DFT results

## AlCoMnNb (space group No. 216), -1.5% biaxial strain parallel to (001), zero out-of-plane strain
MACE-MPA-0 (machine-learned potential) results
remark: without LO-TO splitting
highest-frequency Γ mode without LO–TO splitting: 348 cm⁻¹

## zinc-blende gallium(III) nitride
Stillinger-Weber (force field) results
remark: without LO-TO splitting
highest-frequency Γ mode without LO–TO splitting: 867 cm⁻¹
lab value: highest zone-centre phonon = 552 cm⁻¹

## rhombohedral ordered Ba₀.₅Ca₀.₅TiO₃ (space group R3m, No. 160)
SevenNet-l3i5+D3(BJ) (machine-learned potential) results
remark: without LO-TO splitting
highest-frequency Γ mode without LO–TO splitting: 803 cm⁻¹

## Ag$_{2}$Cu$_{7}$NiPt$_{2}$ (space group No. 47)
SevenNet-0 (machine-learned potential) results
remark: without LO-TO splitting
highest-frequency Γ mode without LO–TO splitting: 237 cm⁻¹

## hcp iron
GGA-PBE results
remark: without LO-TO splitting
highest-frequency Γ mode without LO–TO splitting: 322 cm⁻¹

## C$_{5}$PbSi$_{4}$ (space group No. 160)
GFN1-xTB (tight binding) results
remark: without LO-TO splitting
highest-frequency Γ mode without LO–TO splitting: 866 cm⁻¹

## PbSe (space group Fm-3m), on the lattice of PbS
LDA results
remark: without LO-TO splitting
highest-frequency Γ mode without LO–TO splitting: 86 cm⁻¹
lab value: unstrained PbSe (Fm-3m): zone-centre TO phonon = 44 cm⁻¹ (300 K)

## zinc-blende HgSe (space group F-43m)
LDA results
remark: without LO-TO splitting
highest-frequency Γ mode without LO–TO splitting: 134 cm⁻¹
lab value: highest zone-centre phonon = 133 cm⁻¹ (90 K, Raman scattering)

## AsGaInP (space group No. 160)
PBE+D3(BJ) results
remark: without LO-TO splitting
highest-frequency Γ mode without LO–TO splitting: 321 cm⁻¹

## CaTi2GeO6 (space group Fm-3m), at 3 GPa
CHGNet 0.3.0 (machine-learned potential) results
remark: without LO-TO splitting
highest-frequency Γ mode without LO–TO splitting: 861 cm⁻¹

## InN$_{2}$Sc (space group No. 156), +3.6% biaxial strain parallel to (0001), zero out-of-plane strain
GGA-PBE results
remark: without LO-TO splitting
highest-frequency Γ mode without LO–TO splitting: 508 cm⁻¹

## NbSi$_{6}$TaTi (space group No. 3)
PET-OMat-S (machine-learned potential) results
remark: without LO-TO splitting
highest-frequency Γ mode without LO–TO splitting: 394 cm⁻¹